Simulation summary

According to r2SCAN+U, bismuth ferrite (Pc, no. 7) has a largest atomic moment of 3.77 μB, a magnetisation of 0.00 T and a lead of parallel spins over the best other order of -156 meV per magnetic atom. Measurements on BiFeO3 (rhombohedral R3c) find a saturation magnetisation of 0.0149 T (film, 298 K, weak ferromagnetism, maximum field 30 kOe, substrate contribution subtracted, magnetic hysteresis loop). Measurements on BiFeO3 (rhombohedrally distorted perovskite, R3c) find an ordered moment of 4.11 μB (single crystal, for Fe).
According to r2SCAN, Ga3LuO6 (Aea2, no. 41) has a formation energy of -2.5 eV per atom.
According to HSE06, MoO7Pt2 (P2_1/c, no. 14) has a calculated least direct gap of 1.58 eV.
According to r2SCAN, Sc3In2N5 (Pm) has a net magnetic moment of 0.0 μB per atom.
At the r2SCAN level, Ti2RhCu2Ge2Si2 (Cmce) shows a volume of 14 Å³ per atom.
According to r2SCAN+U+rVV10, Cs3MnCl5 (I4/mcm) has a volume of 34 Å³ per atom.
At the r2SCAN level, BaMoS3 (P321, no. 150) shows a density of 3.90 g/cm³, an energy above competing phases of 261 meV/atom and a cohesive energy of 4.60 eV/atom.
At the PBEsol+DMFT at 600 K with a fixed double counting level, ε-cobalt monosilicide shows a magnetic ions' share of the states at the poorer edge of the gap by DMFT, taken as 0 if there is no gap or a wide band sets it of 0.00 %.
At the HSE06 level, cuprous ferrite (Pnma, no. 62) shows a largest atomic moment of 3.74 μB, a magnetisation of 0.00 T and a lead of parallel spins over the best other order of -244 meV per magnetic atom. In experiments on CuFeO2 (delafossite, rhombohedral, R-3m), the saturation moment per atom is 1.25 μB (powder, in a saturating field, 8 K, pulsed-field magnetization). In experiments on CuFeO2 (R-3m), the ordered moment is 4.4 μB (for Fe, by neutron diffraction).
At the r2SCAN with spin-orbit coupling, self-consistent level, D019 Fe3Ge shows a self-consistent anisotropy constant K in r2SCAN of -1.07 MJ/m³ and a self-consistent anisotropy energy per magnetic atom in r2SCAN of -0.110 meV.
At the r2SCAN+rVV10 level, PbS2Sn(10-14) surface (R-3m, no. 166) shows a surface energy of 0.3 J/m².
According to r2SCAN, Fe2Mg2O9Re2 (P-3c1, no. 165) has a density of 7.21 g/cm³, an energy above competing phases of 65 meV/atom and a cohesive energy of 5.52 eV/atom.